Calculated properties

PBEsol gives NaTbO2 (sodium terbium oxide) [R-3m, no. 166] a ΔHf of -2.82 eV per atom.
vdW-DF-cx gives LiFeI4 (lithium iron iodide) [P2/m, no. 10] (ferromagnetic order) (remark: doubtful: it includes the strain energy of another functional's geometry) a ΔHf of -0.89 eV per atom.
HSE06 gives SrTeWO6 [P3, no. 143] a ΔHf of -2.06 eV per atom.
HSE06 gives the Pt-Co-Ni compound PtCoNi [P3m1, no. 156] a ΔHf of -0.09 eV per atom.
SevenNet-0 (machine-learned potential) gives Au6InGe (gold indium germanide) [I4/mmm, no. 139] a ΔHf of -0.04 eV per atom.
r2SCAN gives ZnLa2MnO6 (zinc lanthanum manganese oxide) [R-3, no. 148] a ΔHf of -2.90 eV per atom.
PBEsol predicts that the Zr-Fe-In compound Zr2FeIn [P4/mmm, no. 123] has a ΔHf of -0.27 eV per atom.
HSE06 predicts that Al3GaP2Sb2 [Amm2, no. 38] has a ΔHf of -0.40 eV per atom.
HSE06 gives Sn4N5 (tin nitride) [C2/m, no. 12] (remark: doubtful: it includes the strain energy of another functional's geometry) a ΔHf of 0.55 eV per atom.
PBEsol gives HfZn4GeO8 [C2/m, no. 12] a ΔHf of -1.96 eV per atom.
SCAN+rVV10 predicts that Mn6Bi2P (manganese bismuth phosphide) [P-62m, no. 189] has a ΔHf of 0.01 eV per atom.
PET-OMat-S (machine-learned potential) predicts that the Mn-Ni compound MnNi7 [Cmmm, no. 65] has a ΔHf of -0.05 eV per atom.
Experimentally, TiAg (P4/nmm) has a formation enthalpy of -3.199 kJ/mol (powder, direct synthesis calorimetry). MACE-MPA-0 (machine-learned potential) gives the Ti-Ag compound TiAg [Pm-3m, no. 221] a ΔHf of 0.13 eV per atom.
OFR2 predicts that the W-Mo-Ru-Co compound WMoRuCo [Pmm2, no. 25] has a ΔHf of 0.11 eV per atom.
HSE06 gives Ag2B2S3Se [P1, no. 1] (P1 configuration, 40% heteroatomic pairs) a ΔHf of -0.27 eV per atom.
PET-OMAD-S (machine-learned potential) gives YNaRbCsCl6 [F-43m, no. 216] a ΔHf of -2.17 eV per atom.